1. ZnKP [P63/mmc], +1% biaxial strain in the (0001) plane: PBE (remark: doubtful) lattice parameter c 10.16 angstrom, relative change in the (0001) interplanar spacing -0.615 % [experiment: unstrained ZnKP (P63/mmc): a = 4.09, c = 10.14 Å (diffraction)]
2. SnF2 [P41212]: PBE (remark: doubtful) lattice parameter c 8.584 angstrom, average nearest-neighbor distance 2.120 angstrom, smallest first-neighbour distance of tin 2.120 angstrom
3. Ga2Al2B3As7 [I-4m2], +2.4% uniaxial strain along [100]: PBEsol lattice parameter c 37.73 angstrom, crystallographic density D_x 4.720 g/cc, average nearest-neighbor distance 2.256 angstrom, smallest first-neighbour distance of gallium 2.395 angstrom, maximum first-shell Ga–neighbour separation r_max 2.409 angstrom, mean strain normal to the load axis -0.476 %
4. matlockite (PbFCl) [P4/nmm], -2% biaxial strain in the (100) plane: PBEsol lattice parameter c 7.050 angstrom, crystallographic density D_x 7.437 g/cc, average nearest-neighbor distance 2.675 angstrom, smallest first-neighbour distance of chlorine 3.054 angstrom, maximum first-shell Cl–neighbour separation r_max 3.546 angstrom, relative change in the (100) interplanar spacing 2.185 % [experiment: unstrained PbFCl (matlockite, P4/nmm): a = 4.09, c = 7.21 Å, density = 7.12 g/cm³ (measured specific gravity)]
5. InLi2Sb [P4/mmm], +1.6% biaxial strain in the (001) plane: PBEsol (remark: doubtful: the k-mesh, or the interpolation on it, may be too coarse) lattice parameter c 6.927 angstrom, crystallographic density D_x 5.141 g/cc, average nearest-neighbor distance 2.964 angstrom, smallest first-neighbour distance of antimony 2.954 angstrom, maximum first-shell Sb–neighbour separation r_max 2.954 angstrom, relative change in the (001) interplanar spacing -1.001 %
6. Nb2ZrHf2N5 [R3m], +3.6% uniaxial strain along [11-20]: PBEsol lattice parameter c 38.11 angstrom, crystallographic density D_x 10.41 g/cc, average nearest-neighbor distance 2.206 angstrom, smallest first-neighbour distance of niobium 2.194 angstrom, maximum first-shell Nb–neighbour separation r_max 2.265 angstrom, mean strain normal to the load axis -1.065 %
7. ilmenite CdSnO3 [R-3], at 3 GPa: PBEsol (remark: doubtful) lattice parameter c 14.75 angstrom [experiment: CdSnO3 (R-3) at ambient pressure: a = 5.453, c = 14.96 Å]
8. ordered Cd0.2Zn0.8S [R3m], +1.2% biaxial strain in the (10-10) plane: PBEsol lattice parameter c 48.15 angstrom, crystallographic density D_x 4.320 g/cc, average nearest-neighbor distance 2.349 angstrom, smallest first-neighbour distance of zinc 2.327 angstrom, maximum first-shell Zn–neighbour separation r_max 2.356 angstrom, relative change in the (10-10) interplanar spacing -1.073 %
9. ilmenite-type ZnGeO3 [R-3], -2% uniaxial strain along [1-100]: PBE lattice parameter c 14.16 angstrom, crystallographic density D_x 6.001 g/cc, average nearest-neighbor distance 1.914 angstrom, smallest first-neighbour distance of oxygen 1.882 angstrom, maximum first-shell O–neighbour separation r_max 2.037 angstrom, mean strain normal to the load axis 0.765 % [experiment: ZnGeO3 (ilmenite type, high-pressure phase, R-3): a = 4.957, c = 13.86 Å]
10. Ag2InGaSe4 [I-4], +2.4% biaxial strain in the (110) plane: PBEsol lattice parameter c 11.80 angstrom, crystallographic density D_x 5.619 g/cc, average nearest-neighbor distance 2.517 angstrom, smallest first-neighbour distance of gallium 2.449 angstrom, maximum first-shell Ga–neighbour separation r_max 2.465 angstrom, relative change in the (110) interplanar spacing -2.330 %
11. TaSbO5 [Cmcm]: PBEsol (remark: doubtful) lattice parameter c 7.426 angstrom
12. Fe [I4/mmm], -3% biaxial strain in the (100) plane: PBE lattice parameter c 3.570 angstrom, crystallographic density D_x 9.076 g/cc, average nearest-neighbor distance 2.346 angstrom, smallest first-neighbour distance of iron 2.346 angstrom, maximum first-shell Fe–neighbour separation r_max 2.460 angstrom, relative change in the (100) interplanar spacing 0.867 % [experiment: unstrained Fe (α (bcc), Im-3m): density = 7.86 g/cm³]
13. Zr2GeSiO8 [I-4], +2% biaxial strain in the (100) plane: PBE lattice parameter c 10.88 angstrom, crystallographic density D_x 5.333 g/cc, average nearest-neighbor distance 1.805 angstrom, smallest first-neighbour distance of zirconium 2.117 angstrom, maximum first-shell Zr–neighbour separation r_max 2.427 angstrom, relative change in the (100) interplanar spacing -1.621 %
14. CdSr [R-3m]: PBEsol (remark: doubtful) lattice parameter c 12.69 angstrom
15. Al2Cu5Ni [R-3m], -3% biaxial strain in the (11-20) plane: PBEsol lattice parameter c 19.32 angstrom, crystallographic density D_x 7.862 g/cc, average nearest-neighbor distance 2.396 angstrom, smallest first-neighbour distance of nickel 2.415 angstrom, maximum first-shell Ni–neighbour separation r_max 2.498 angstrom, relative change in the (11-20) interplanar spacing 2.091 %
16. Se [C2/m]: PBE (remark: doubtful) lattice parameter c 5.177 angstrom
17. SnTiSr2O6 [I4/m], +3% uniaxial strain along [110]: PBE lattice parameter c 8.049 angstrom, crystallographic density D_x 5.512 g/cc, average nearest-neighbor distance 2.122 angstrom, smallest first-neighbour distance of strontium 2.638 angstrom, maximum first-shell Sr–neighbour separation r_max 3.125 angstrom, mean strain normal to the load axis -0.672 %
18. LaSmSb2Te2 [P4mm], -0.75% biaxial strain in the (100) plane: PBEsol lattice parameter c 9.231 angstrom, crystallographic density D_x 7.532 g/cc, average nearest-neighbor distance 3.136 angstrom, smallest first-neighbour distance of lanthanum 3.183 angstrom, maximum first-shell La–neighbour separation r_max 3.398 angstrom, relative change in the (100) interplanar spacing 0.642 %
19. LaGaSc2O6 [R3], -3.6% biaxial strain in the (10-10) plane: PBE lattice parameter c 13.72 angstrom, crystallographic density D_x 5.538 g/cc, average nearest-neighbor distance 2.031 angstrom, smallest first-neighbour distance of scandium 2.022 angstrom, maximum first-shell Sc–neighbour separation r_max 2.217 angstrom, relative change in the (10-10) interplanar spacing 3.243 %
20. hexagonal La2O2S [P-3m1], +2.4% biaxial strain in the (10-10) plane: PBEsol lattice parameter c 7.036 angstrom, crystallographic density D_x 5.763 g/cc, average nearest-neighbor distance 2.513 angstrom, smallest first-neighbour distance of sulfur 3.014 angstrom, maximum first-shell S–neighbour separation r_max 3.071 angstrom, relative change in the (10-10) interplanar spacing -2.108 % [experiment: unstrained La2O2S (P-3m1): density = 5730 kg/m³; unstrained La2O2S (hexagonal, P-3m1): c = 6.89 Å]
21. ordered Al0.75In0.25 [I4/mmm], +2% biaxial strain in the (001) plane: PBEsol (remark: doubtful: the k-mesh, or the interpolation on it, may be too coarse) lattice parameter c 8.113 angstrom, crystallographic density D_x 4.303 g/cc, average nearest-neighbor distance 2.961 angstrom, smallest first-neighbour distance of aluminum 2.961 angstrom, maximum first-shell Al–neighbour separation r_max 3.051 angstrom, relative change in the (001) interplanar spacing -2.587 %
22. δ2-MoN, +2% uniaxial strain along [11-20]: PBEsol lattice parameter c 5.615 angstrom, crystallographic density D_x 9.224 g/cc, average nearest-neighbor distance 2.161 angstrom, smallest first-neighbour distance of nitrogen 2.161 angstrom, maximum first-shell N–neighbour separation r_max 2.166 angstrom, mean strain normal to the load axis -0.485 % [experiment: unstrained MoN (hexagonal): density = 9.2 g/cm³ (298 K)]
23. hcp Rh [P63/mmc], +1.6% uniaxial strain along [11-20]: PBE lattice parameter c 4.365 angstrom, crystallographic density D_x 12.04 g/cc, average nearest-neighbor distance 2.692 angstrom, smallest first-neighbour distance of rhodium 2.692 angstrom, maximum first-shell Rh–neighbour separation r_max 2.768 angstrom, mean strain normal to the load axis -0.440 % [experiment: unstrained Rh (fcc, Fm-3m): density = 12420 kg/m³]
24. ordered Ge0.1Si0.9 [R3m], +2% uniaxial strain along [1-100]: PBE lattice parameter c 47.41 angstrom, crystallographic density D_x 2.577 g/cc, average nearest-neighbor distance 2.373 angstrom, smallest first-neighbour distance of germanium 2.401 angstrom, maximum first-shell Ge–neighbour separation r_max 2.425 angstrom, mean strain normal to the load axis -0.383 %
25. hexagonal close-packed Os, +2% uniaxial strain along [11-20]: PBEsol lattice parameter c 4.293 angstrom, crystallographic density D_x 22.48 g/cc, average nearest-neighbor distance 2.664 angstrom, smallest first-neighbour distance of osmium 2.664 angstrom, maximum first-shell Os–neighbour separation r_max 2.784 angstrom, mean strain normal to the load axis -0.468 % [experiment: unstrained Os (P63/mmc): density = 22570 kg/m³ (at STP); unstrained Os (hexagonal, P63/mmc): a = 2.74, c = 4.33 Å]
26. ordered Cd0.5Zn0.5S [P63mc], -2% biaxial strain in the (10-10) plane: PBEsol lattice parameter c 12.80 angstrom, crystallographic density D_x 4.670 g/cc, average nearest-neighbor distance 2.355 angstrom, smallest first-neighbour distance of sulfur 2.296 angstrom, maximum first-shell S–neighbour separation r_max 2.489 angstrom, relative change in the (10-10) interplanar spacing 2.109 %
27. α-Ti [P63/mmc], -0.8% biaxial strain in the (10-10) plane: LDA lattice parameter c 4.491 angstrom, crystallographic density D_x 4.982 g/cc, average nearest-neighbor distance 2.777 angstrom, smallest first-neighbour distance of titanium 2.777 angstrom, maximum first-shell Ti–neighbour separation r_max 2.877 angstrom, relative change in the (10-10) interplanar spacing 0.853 % [experiment: unstrained Ti (A3 (hcp), P63/mmc): a = 2.95, c = 4.688 Å; unstrained Ti (α, hcp, P63/mmc): density = 4.51 g/cm³ (293 K)]
28. tetragonal TiPbO3 [P4mm]: PBEsol (remark: doubtful) lattice parameter c 4.190 angstrom [experiment: a = 3.904, c = 4.157 Å (295 K, experimental ambient value quoted from Joseph et al.)]
29. Pd4Sr2As2SbP [P4mm], +0.8% biaxial strain in the (100) plane: r2SCAN lattice parameter c 10.59 angstrom, crystallographic density D_x 7.327 g/cc, average nearest-neighbor distance 2.685 angstrom, smallest first-neighbour distance of antimony 2.661 angstrom, maximum first-shell Sb–neighbour separation r_max 2.760 angstrom, relative change in the (100) interplanar spacing -0.622 %
30. La2O3 [P-3m1], +2.4% biaxial strain in the (10-10) plane: LDA lattice parameter c 6.093 angstrom, crystallographic density D_x 6.805 g/cc, average nearest-neighbor distance 2.387 angstrom, smallest first-neighbour distance of oxygen 2.337 angstrom, maximum first-shell O–neighbour separation r_max 2.756 angstrom, relative change in the (10-10) interplanar spacing -2.487 % [experiment: unstrained La2O3 (La2O3 type, P-3m1): a = 3.95, c = 6.15 Å; unstrained La2O3 (P-3m1): density = 6.51 g/cm³ (theoretical full density)]
31. ferroelectric NbLiO3 [R3c], +1.6% biaxial strain in the (10-10) plane: PBEsol lattice parameter c 14.04 angstrom, crystallographic density D_x 4.572 g/cc, average nearest-neighbor distance 1.918 angstrom, smallest first-neighbour distance of oxygen 1.873 angstrom, maximum first-shell O–neighbour separation r_max 2.284 angstrom, relative change in the (10-10) interplanar spacing -0.989 % [experiment: unstrained NbLiO3 (R3c): a = 5.148, c = 13.848 Å (powder XRD), density = 4.61 g/cm³]
32. AlCuNi [I4mm], +1% biaxial strain in the (100) plane: PBEsol lattice parameter c 8.357 angstrom, crystallographic density D_x 7.066 g/cc, average nearest-neighbor distance 2.452 angstrom, smallest first-neighbour distance of copper 2.495 angstrom, maximum first-shell Cu–neighbour separation r_max 2.938 angstrom